NaLiCu2S2 (Imm2) | HSE06 | calculated density: 3.675 g cm⁻³ | mean nearest-neighbor separation: 2.434 Å | lattice parameter a: 3.878 Å | length of lattice vector b: 15.06 Å | unit-cell edge length c: 6.845 Å | mean interatomic distance between sodium and its 12 nearest neighbouring atoms: 2.960 Å
Cd$_2$HgZnSe$_3$S (Pmm2) | optB88-vdW (remark: doubtful: it includes the strain energy of another functional's geometry) | E$_f$: -0.52 eV/atom
PbHfSe3 (P-1) | r2SCAN | lattice parameter a: 6.525 Å | length of lattice vector b: 6.961 Å | unit-cell edge length c: 7.182 Å | calculated density: 7.214 g cm⁻³ | mean nearest-neighbor separation: 2.715 Å | mean interatomic distance between hafnium and its 6 nearest neighbouring atoms: 2.680 Å
vacancy-ordered double perovskite rubidium hexachlorostannate, -1% axial strain in the [001] direction | LDA | calculated band gap: 2.23 eV [experiment: unstrained Rb2SnCl6 (Fm-3m): optical gap 4.42 eV (powder, diffuse reflectance)]
Cs$_2$P$_2$SO$_5$ (Imm2) | r2SCAN | lattice parameter a: 6.795 Å | length of lattice vector b: 8.550 Å | unit-cell edge length c: 8.177 Å | calculated density: 3.075 g cm⁻³ | mean nearest-neighbor separation: 1.940 Å | minimum first-shell distance around S: 2.138 Å
Ba2IrZnO6 (Fm-3m), +1% biaxial strain in the (001) plane | PBEsol (remark: not the ground state) | largest single-site spin moment (m$_{max}$): 1.101 μB | strain energy E$_s$: 1.345 meV per atom | average of the two in-plane principal stresses (tension taken as positive): 1.677 GPa
Hf$_2$AlSi$_2$ (Immm), biaxially strained by +1.6% in the (010) plane | LDA | calculated band gap: 0.00 eV
Sc4Te5S (P-1) | PBEsol | V/N: 26.8 Å3/atom
Ge2TeSe4S2 (C2), -3% uniaxial strain along [010] | rVV10 | V/N: 24.3 Å3/atom
Ag$_2$CdSiTe$_4$ (I-42m) | PBEsol | modulus of rigidity (Hill average): 15.03 GPa | E$_{Hill}$: 40.86 GPa | C11: 61.29 GPa | C12: 41.77 GPa | C13: 42.31 GPa
Cs$_2$SCl$_4$Br$_2$ (I4/mmm) | WC (remark: doubtful) | directionally averaged hole effective mass (harmonic mean): 2.257 m_0
ordered Sn$_{0.5}$Si$_{0.5}$Pb (R3m) | HSE06 | calculated band gap: 0.00 eV